AgBiP2S6 (P-1) by HSE06, corrected for spin-orbit coupling (remark: it relaxed far from the starting structure) → formation energy -0.29 eV/atom
CrB (Cmcm, #63) by DFT (LDA) → magnetic moment 0.00 μB/atom
LaRu4P12 (Im-3, #204) by optB86b-vdW → volume 15.6 Å³/atom
CaMn2O4 marokite by DFT (r2SCAN) → volume 10.9 Å³/atom [expt.: volume 10.89 Å³/atom (293 K, diffraction)]
MnAl2O4 spinel (Fd-3m) by r2SCANh → volume 9.8 Å³/atom
Ba2TiGe2O8 (Cmm2, #35) by DFT-PBEsol → formation energy -2.53 eV/atom
AlV4S8 (F-43m, #216) by DFT-PBE → formation energy -1.00 eV/atom
Cr5Ge3 (I4/mcm) by r2SCAN+D3 (remark: in its own antiferromagnetic order) → magnetic moment 0.00 μB/atom